Computed values

ZrSnSe4 (I-4, no. 82) by DFT-PBEsol => atomic volume 30.1 Å³ per atom
Cu3SbSe4 (Fmm2, no. 42) by DFT-PBEsol => atomic volume 22.2 Å³ per atom; vs expt.: Cu3SbSe4 (I-42m): volume = 22.59 Å³/atom (diffraction)
CaLi2 (I4/mmm) by DFT-PBEsol => atomic volume 27.1 Å³ per atom; vs expt.: CaLi2 (Fd-3m): volume = 28.94 Å³/atom (diffraction)
In4B2AsP5 (Cm, no. 8) by PET-OMAD-S (machine-learned potential) => atomic volume 20.3 Å³ per atom
IrCu3Al5 (Imm2) by PET-OMat-S (machine-learned potential) => atomic volume 14.8 Å³ per atom
α-ZrSi by DFT-PBEsol => atomic volume 17.3 Å³ per atom; vs expt.: volume = 17.41 Å³/atom (diffraction)
Sr2ZrSnO6 (I4/m, no. 87) by MACE-MPA-0 (machine-learned potential) => atomic volume 14.0 Å³ per atom
C40 TaSi2 (P6422) by PET-OMat-S (machine-learned potential) => atomic volume 14.7 Å³ per atom; vs expt.: volume = 14.47 Å³/atom (diffraction)